crystal & symmetry & case & theory & calculated Eg [eV] & experiment \\
\hline
orthorhombic LaPdGaAl2 & Imm2, #44 & (010) surface plane, film 8.7 angstroms in thickness & optB88-vdW & 0.00 & - \\
HfGe2 & P6222 & - & LDA & 0.00 & HfGe2 (Cmcm): band gap = 0 eV (a metal, no gap) \\
Sc3RuAg2 & - & (110) film, about 9 Å thick (on the ordered crystal's own axes) & HSE06 & 0.00 & - \\
orthorhombic Zn2Cd2SSe2Te & Amm2, #38 & - & HSE06 & 1.44 & - \\
rhombohedral Cu3AgGa4O8 & R-3m, #166 & - & HSE06 & 2.26 & - \\
Sc4CoPd2Zn & R-3m & (10-10) surface, 5.3 Å film & PBEsol & 0.00 & - \\
ScZr2Zn5 & I4/mmm & - & HISS & 0.00 & - \\
monoclinic CuIrS2 & P2/m, #10 & - & PBEsol & 0.00 & - \\
Mg2InCuAl3Ge2 & Amm2 & - & r2SCAN & 0.00 & - \\
CdAlAsS & R3m & - & HSE06 & 2.10 & - \\
AgInTe2 & Pna21 & (010) surface, 4.5 Å film & N12-SX & 2.48 & bulk AgInTe2 (I-42d): band gap = 0.96 eV \\
rhombohedral Co3PtCu3 & R3m, #160 & (11-20) surface plane, film 3.8 angstroms in thickness & r2SCAN & 0.00 & - \\